Crystal & Symmetry & System & observed & Method & Remark & Result \\
\hline
cadmium chloride (CdCl$_{2}$) & R$\bar{3}$m, no. 166 & - & volume 24.94 Å³/atom (diffraction) & PET-OMat-S+D3(BJ) (machine-learned potential) & - & volume per atom 25 Å3/atom \\
lithium bromide (LiBr) & P6$_{3}$/mmc, no. 194 & -3% (10$\bar{1}$0) biaxial strain, out-of-plane dimension fixed & - & GGA-PBE & - & ⟨d$_{NN}$⟩ 2.682 angstrom; shortest Li nearest-neighbour distance 2.682 angstrom; distance from Li to its farthest first-shell neighbor 2.726 angstrom \\
MnNiF$_{4}$ & P4/nbm, no. 125 & - & - & GGA-PBEsol & - & net spin moment 0.5 μB/atom \\
Ti$_{12}$In$_{2}$TlSn & P$\bar{6}$m2, no. 187 & +2.25% axial strain along [0001] at fixed cross-section & - & GGA-PBE & doubtful: it includes the strain energy of another functional's geometry & E(ε) − E(0) -7.357 meV/atom \\
CrB-type CaSi & Cmcm & - & - & GGA-PBE & - & N(E) within ~0.2 eV of E$_{F}$ 0.452 states/eV per atom; mean carrier speed at the Fermi energy 3.730 10⁵ m/s \\
Sr$_{2}$ZrNbO$_{6}$ & P4/mmm, no. 123 & - & - & MACE-MPA-0 (machine-learned potential) & without LO-TO splitting & highest-frequency Γ mode without LO–TO splitting 653 cm-1 \\
CaPbTi2O6 & Pmm2 & - & - & PBEsol0 & - & theoretical energy band gap 4.5 eV \\
IrCu$_{2}$ & I4/mmm, no. 139 & -0.5% isotropic strain within the (110) plane & - & GGA-PBE & - & N(E) within ~0.2 eV of E$_{F}$ 0.895 states/eV per atom; mean carrier speed at the Fermi energy 3.751 10⁵ m/s \\
Pb$_{5}$C$_{3}$Ge$_{2}$ & P3m1, no. 156 & - & - & GGA-PBEsol & - & N(E) within ~0.2 eV of E$_{F}$ 0.278 states/eV per atom \\
LiAlNb$_{2}$O$_{6}$ & Pmm2, no. 25 & - & - & r²SCAN & - & volume per atom 12 Å3/atom \\
cubic lead zirconate & Pm$\bar{3}$m, no. 221 & - & - & RPBE & doubtful & m$_{h}$* (harmonic average over directions) 1.796 mₑ \\
tetragonal zirconia & - & +3% isotropic strain within the (001) plane & unstrained ZrO2 (tetragonal, P42/nmc): highest zone-centre phonon 648 cm⁻¹ (powder, Raman spectroscopy) & GGA-PBE & without LO-TO splitting & highest-frequency Γ mode without LO–TO splitting 596 cm-1 \\
cubic tin monophosphide & - & - & - & r²SCAN & - & N(E) within ~0.2 eV of E$_{F}$ 0.309 states/eV per atom; mean carrier speed at the Fermi energy 14.19 10⁵ m/s \\
AlB$_{3}$N$_{4}$ & Imm2, no. 44 & pressure: 2 GPa & - & PBE+D3(BJ) & - & distance from N to its farthest first-shell neighbor 1.565 angstrom; volumetric change -5.490 % \\
Al$_{3}$PAs$_{2}$ & Imm2, no. 44 & - & - & PBE+D3 & - & m$_{h}$* (harmonic average over directions) 0.273 mₑ; shear modulus (VRH average) 42.68 GPa; VRH Young's modulus 107.7 GPa; VRH Poisson's ratio 0.262; Vickers hardness (empirical model) 6.444 GPa \\
SnCdSeTe & P4/nmm, no. 129 & - & - & rev-vdW-DF2 & - & theoretical energy band gap 0.0 eV \\